Calculated properties

At the r²SCAN level, NiPt2Zn in P4/mmm shows a maximum magnetic moment on an individual atom of 0.90 μB, a net magnetization of 0.26 T, a modulus of the electron spin polarization P(E_F) of 38 % and a magnetic energy difference ΔE = E_other − E_FM (lowest-energy other order) of 6 meV per magnetic atom.
According to r²SCAN, Y2Co3Ge5 in Ibam has a maximum magnetic moment on an individual atom of 0.93 μB, a net magnetization of 0.06 T, a modulus of the electron spin polarization P(E_F) of 9 % and a magnetic energy difference ΔE = E_other − E_FM (lowest-energy other order) of 6 meV per magnetic atom.
According to r2SCAN+U, Ag3Ti2F14 in P-1 has a maximum magnetic moment on an individual atom of 0.48 μB, a net magnetization of 0.00 T and a magnetic energy difference ΔE = E_other − E_FM (lowest-energy other order) of -36.5 meV per magnetic atom.
At the r²SCAN level, Ti4NiCd in P4/mmm shows a maximum magnetic moment on an individual atom of 0.25 μB, a net magnetization of 0.00 T, a modulus of the electron spin polarization P(E_F) of 0.0 % and a magnetic energy difference ΔE = E_other − E_FM (lowest-energy other order) of -3 meV per magnetic atom.
At the r²SCAN level, Ce2Co15Ga2 in R-3m shows a maximum magnetic moment on an individual atom of 1.84 μB, a net magnetization of 1.04 T and a modulus of the electron spin polarization P(E_F) of 55 %.
According to PBE, EuPdSb in Pnma has a maximum magnetic moment on an individual atom of 6.71 μB, a net magnetization of 0.00 T, a modulus of the electron spin polarization P(E_F) of 0.0 % and a magnetic energy difference ΔE = E_other − E_FM (lowest-energy other order) of -10 meV per magnetic atom.
At the r2SCAN+U level, Fe3CrO6 in R32 shows a maximum magnetic moment on an individual atom of 3.93 μB, a net magnetization of 0.00 T and a magnetic energy difference ΔE = E_other − E_FM (lowest-energy other order) of -197 meV per magnetic atom.
At the r2SCAN+rVV10 level, K2Ra2V3F12 in I4/mmm shows a maximum magnetic moment on an individual atom of 2.22 μB, a net magnetization of 0.00 T and a magnetic energy difference ΔE = E_other − E_FM (lowest-energy other order) of -44 meV per magnetic atom.
According to r2SCAN+rVV10, CsCrBr2Cl in P4/mmm has a maximum magnetic moment on an individual atom of 3.56 μB, a net magnetization of 0.33 T, a modulus of the electron spin polarization P(E_F) of 100 % and a magnetic energy difference ΔE = E_other − E_FM (lowest-energy other order) of 25 meV per magnetic atom.
According to r²SCAN, Ca2Fe3NiAs4 in Ibam has a maximum magnetic moment on an individual atom of 2.78 μB, a net magnetization of 0.00 T, a modulus of the electron spin polarization P(E_F) of 0.0 % and a magnetic energy difference ΔE = E_other − E_FM (lowest-energy other order) of -150 meV per magnetic atom.
According to HSE06, KMn4AsSe3 in Pm has a maximum magnetic moment on an individual atom of 4.38 μB, a net magnetization of 0.00 T and a magnetic energy difference ΔE = E_other − E_FM (lowest-energy other order) of -171 meV per magnetic atom.
At the PBE+U level, SrMn4O8 in I4/m shows a maximum magnetic moment on an individual atom of 3.16 μB, a net magnetization of 1.12 T, a modulus of the electron spin polarization P(E_F) of 100 % and a magnetic energy difference ΔE = E_other − E_FM (lowest-energy other order) of 12 meV per magnetic atom.
At the r²SCAN level, KCu2O2 in Cmcm (remark: the magnetic order is undecided) shows a maximum magnetic moment on an individual atom of 0.58 μB, a net magnetization of 0.00 T and a magnetic energy difference ΔE = E_other − E_FM (lowest-energy other order) of 0.0 meV per magnetic atom.
At the r2SCAN+U+rVV10 level, Mn2FeCl6 in P42/mnm shows a maximum magnetic moment on an individual atom of 4.47 μB, a net magnetization of 0.00 T and a magnetic energy difference ΔE = E_other − E_FM (lowest-energy other order) of -35.9 meV per magnetic atom.
At the r2SCAN+rVV10 level, MnFeF4 in I41md shows a maximum magnetic moment on an individual atom of 4.16 μB, a net magnetization of 0.00 T and a magnetic energy difference ΔE = E_other − E_FM (lowest-energy other order) of -39 meV per magnetic atom.
According to r2SCAN+U, Hg2MnF6 in P-31m has a maximum magnetic moment on an individual atom of 4.24 μB, a net magnetization of 0.00 T and a magnetic energy difference ΔE = E_other − E_FM (lowest-energy other order) of -5 meV per magnetic atom.
According to r2SCAN+rVV10, MoReCl7 in C2/m has a maximum magnetic moment on an individual atom of 1.64 μB, a net magnetization of 0.00 T and a magnetic energy difference ΔE = E_other − E_FM (lowest-energy other order) of -110 meV per magnetic atom.
According to r2SCAN+U+rVV10, WCl5 (tungsten pentachloride) in C2/c has a maximum magnetic moment on an individual atom of 0.62 μB, a net magnetization of 0.08 T and a magnetic energy difference ΔE = E_other − E_FM (lowest-energy other order) of 1 meV per magnetic atom.
According to PBE, NiAl2O4 in Imma has a maximum magnetic moment on an individual atom of 1.53 μB, a net magnetization of 0.00 T and a magnetic energy difference ΔE = E_other − E_FM (lowest-energy other order) of -20 meV per magnetic atom.
At the r2SCAN+U level, CrTiO3 in Cmmm shows a maximum magnetic moment on an individual atom of 3.19 μB, a net magnetization of 0.00 T and a magnetic energy difference ΔE = E_other − E_FM (lowest-energy other order) of -174.3 meV per magnetic atom.
According to r²SCAN, Mn3Cu3AsP2 in P-62m has a maximum magnetic moment on an individual atom of 4.08 μB, a net magnetization of 0.45 T, a modulus of the electron spin polarization P(E_F) of 40 % and a magnetic energy difference ΔE = E_other − E_FM (lowest-energy other order) of -249 meV per magnetic atom.
According to PBE, Cd4CrTe5 in I-4 has a maximum magnetic moment on an individual atom of 3.53 μB, a net magnetization of 0.13 T, a modulus of the electron spin polarization P(E_F) of 100 % and a magnetic energy difference ΔE = E_other − E_FM (lowest-energy other order) of 49 meV per magnetic atom.
At the PBE level, NaMnTiI7 in P63mc shows a maximum magnetic moment on an individual atom of 4.15 μB, a net magnetization of 0.00 T and a magnetic energy difference ΔE = E_other − E_FM (lowest-energy other order) of -3 meV per magnetic atom.
At the r²SCAN level, Cu2NiO3 in C2/m shows a maximum magnetic moment on an individual atom of 1.53 μB and a net magnetization of 0.00 T.
At the r²SCAN level, Li2EuNb2O7 in I4/mmm (remark: the magnetic order is undecided) shows a maximum magnetic moment on an individual atom of 6.63 μB, a net magnetization of 0.56 T, a modulus of the electron spin polarization P(E_F) of 87 % and a magnetic energy difference ΔE = E_other − E_FM (lowest-energy other order) of 0.0 meV per magnetic atom.
At the r²SCAN level, cubic perovskite strontium ferrate(IV) in Pm-3m shows a maximum magnetic moment on an individual atom of 3.21 μB, a net magnetization of 0.82 T, a modulus of the electron spin polarization P(E_F) of 10 % and a magnetic energy difference ΔE = E_other − E_FM (lowest-energy other order) of 6 meV per magnetic atom. As measured, it has an ordered moment of 2.7 μB (cubic perovskite, for Fe, 77 K, stoichiometric, helical order) and a saturation moment per atom of 0.7 μB (in a saturating field, 4 K, pulsed-field magnetization along [111]).
At the r2SCAN+rVV10 level, Ba2CuPdO4 in C2/m shows a maximum magnetic moment on an individual atom of 0.58 μB, a net magnetization of 0.00 T and a magnetic energy difference ΔE = E_other − E_FM (lowest-energy other order) of -4 meV per magnetic atom.
According to r²SCAN, Mn3Pt2Sn2 in I-42d has a maximum magnetic moment on an individual atom of 4.15 μB, a net magnetization of 1.21 T, a modulus of the electron spin polarization P(E_F) of 90 % and a magnetic energy difference ΔE = E_other − E_FM (lowest-energy other order) of 31 meV per magnetic atom.
According to r²SCAN, GdNiP in P63/mmc has a maximum magnetic moment on an individual atom of 7.12 μB, a net magnetization of 1.64 T, a modulus of the electron spin polarization P(E_F) of 35 % and a magnetic energy difference ΔE = E_other − E_FM (lowest-energy other order) of 24 meV per magnetic atom.
According to PBE, Ni3Mn2F10 in C2/m has a maximum magnetic moment on an individual atom of 4.07 μB, a net magnetization of 0.52 T and a magnetic energy difference ΔE = E_other − E_FM (lowest-energy other order) of -95 meV per magnetic atom.
At the r²SCAN level, EuPt3Cu2 in P6/mmm shows a maximum magnetic moment on an individual atom of 6.71 μB, a net magnetization of 0.77 T, a modulus of the electron spin polarization P(E_F) of 58 % and a magnetic energy difference ΔE = E_other − E_FM (lowest-energy other order) of 7 meV per magnetic atom.
At the r2SCAN+rVV10 level, β-MnS in F-43m shows a maximum magnetic moment on an individual atom of 4.09 μB, a net magnetization of 0.00 T and a magnetic energy difference ΔE = E_other − E_FM (lowest-energy other order) of -210 meV per magnetic atom. Measurements on MnS (F-43m) find an ordered moment of 5 μB (β, zinc blende, for Mn).